{"formula": "CaLu₂HfO₆", "sg": "R3", "xc": "r²SCAN", "density [g/cm³]": 8.25, "energy above competing phases [meV/atom]": 48, "cohesive energy [eV/atom]": 7.12}
{"formula": "Tl₃CrBrCl₄", "sg": "C2/c", "xc": "r²SCAN+U+rVV10", "formation energy [eV per atom]": -1.1}
{"formula": "Sr2ScRuO6", "sg": "C2/m", "xc": "PBEsol", "width W of the frontier d bands [eV]": 1.33, "strongest hopping in the frontier d bands [eV]": 0.143, "spread of the frontier d orbitals' levels [eV]": 0.01}
{"formula": "Mg2Re2Si2C", "sg": "I4/mmm", "xc": "r²SCAN", "formation energy [eV per atom]": 0.0}
{"formula": "BaReIr₅P₂", "sg": "I4/mmm", "case": "spin-restricted", "xc": "r²SCAN", "volume [Å³ per atom]": 17}
{"formula": "PON", "sg": "P1̄", "xc": "r²SCAN+rVV10", "magnetic moment [μB per atom]": 0.0}
{"formula": "Na₅Fe₃Ru₂O₁₀", "sg": "C2/m", "xc": "r²SCAN", "calculated band gap [eV]": 0.0}
{"formula": "SrI₂", "sg": "Fm3̄m", "expt.": "SrI2 (Pbca): density 4.55 g/cm³", "xc": "r²SCANh", "calculated least direct gap [eV]": 4.15, "calculated band gap with spin-orbit coupling [eV]": 4.11, "density [g/cm³]": 4.37, "energy above competing phases [meV/atom]": 53}
{"formula": "LiFe₂RuO₆", "sg": "R3", "xc": "r²SCAN+rVV10", "formation energy [eV per atom]": -1.6}
{"formula": "ScCrO₃", "sg": "R3̄", "xc": "HSE06", "calculated least direct gap [eV]": 4.78}
{"formula": "BaLu₂ZnO₅", "sg": "Pnma", "xc": "HSE06", "calculated least direct gap [eV]": 4.65, "density [g/cm³]": 8.75, "energy above competing phases [meV/atom]": 28}
{"formula": "La₂PbSb₄", "sg": "P4̄m2", "xc": "r²SCAN+rVV10", "magnetic moment [μB per atom]": 0.0}
{"formula": "RbPO3", "sg": "Cc", "expt.": "RbPO3 (P21/c): volume 16.50 Å³/atom (diffraction)", "xc": "HSE06", "volume [Å³ per atom]": 18}
{"formula": "SrZn₂Sb₂", "sg": "P3̄m1", "xc": "r²SCAN+rVV10", "shear modulus [GPa]": 17, "Young's modulus [GPa]": 47}
{"formula": "Ca₃Ru₆Al₂Ge₄", "sg": "I4/mmm", "xc": "r²SCAN", "volume [Å³ per atom]": 18}
{"formula": "MnRuO₄", "sg": "I4₁md", "xc": "r²SCAN", "largest atomic moment [μB]": 2.49, "magnetisation [T]": 0.00}